Computed values

[AM05] Hf2Zr2C3N [R3m]: electronic DOS in a window of about ±0.2 eV centered on the Fermi energy = 0.161 states/eV per atom
[PBE+D3(BJ)] V2SSe2 [P-3m1]: calculated bandgap = 0.00 eV
[DFT (PBEsol)] C40 NbSi2 [P6422]: electronic DOS in a window of about ±0.2 eV centered on the Fermi energy = 0.390 states/eV per atom
[HSE06@PBE] Mg5ZnO6 [R3]: calculated bandgap = 4.46 eV
[HSE06@PBE] cubic K2SeBr6 [Fm-3m]: calculated bandgap = 2.52 eV
[DFT (PBEsol)] ordered LiCl0.5Br0.5 [P3m1], (0001) in-plane biaxial strain of +2%, no out-of-plane cell relaxation: E_strain = 2.745 meV atom⁻¹, average in-plane stress (σ_xx + σ_yy)/2 (tensile > 0) = 0.947 GPa
[AM05] Cd2AsCl [R-3m]: electronic DOS in a window of about ±0.2 eV centered on the Fermi energy = 0.190 states/eV per atom, average Fermi velocity = 5.984 10⁵ m/s
[MACE-MPA-0 (machine-learned potential)] BaK2S2 [P-3m1]: volume = 33.3 Å^3/atom
[DFT-LDA] GeSi5N8 [Pm], -2.4% biaxial strain in the (010) plane (remark: doubtful): E_strain = 21.31 meV atom⁻¹
[DFT (PBE)] Pt6GeSb [I4mm]: electronic DOS in a window of about ±0.2 eV centered on the Fermi energy = 0.688 states/eV per atom
[r2SCAN meta-GGA] MgSiO3 [Cm], 2.5 GPa: unit-cell parameter a = 12.01 Å, unit cell dimension b = 2.796 Å, cell parameter along the c axis = 5.946 Å, mass density = 3.462 g/cm^3, ⟨d_NN⟩ = 1.733 Å, shortest Mg–X distance (X any atom) = 1.814 Å [experiment: MgSiO3 (enstatite, Pbca) at ambient pressure: density 3.21 g/cm³ (theoretical density)]
[DFT (PBEsol)] GeZrN2 [P-6m2] (remark: doubtful): ⟨d_NN⟩ = 2.274 Å
[PET-MAD-S 1.6 (machine-learned potential)] KLaTi2O6 [Pmm2], +3.6% shear strain between [001] and [010]: E_strain = 4.914 meV atom⁻¹, shear stress = 3.638 GPa
[r2SCAN meta-GGA] rock-salt LiF, 10 GPa: unit-cell parameter a = 3.848 Å, mass density = 3.025 g/cm^3, ⟨d_NN⟩ = 1.924 Å, minimum first-shell distance around F = 1.924 Å, longest F bond length in the first coordination shell = 1.924 Å, (V − V_0)/V_0 = -9.568 % [experiment: LiF (Fm-3m) at ambient pressure: a = 4.02 Å (X-ray diffraction); LiF (cubic, Fm-3m) at ambient pressure: density 2.64 g/cm³ (298 K)]
[DFT-LDA] Ir2Cu3Al3 [P-6m2]: calculated bandgap = 0.00 eV
[PET-OMat-S+D3(BJ) (machine-learned potential)] Cd2AsBr [P3m1] (remark: doubtful: the cell is unstable against strain in DFT): Voigt–Reuss–Hill shear modulus = 7.58 GPa, aggregate Young's modulus Y (VRH) = 20.91 GPa, elastic stiffness c11 = 59.90 GPa, elastic stiffness c12 = 38.00 GPa, elastic stiffness c13 = 12.68 GPa, elastic stiffness c33 = 35.00 GPa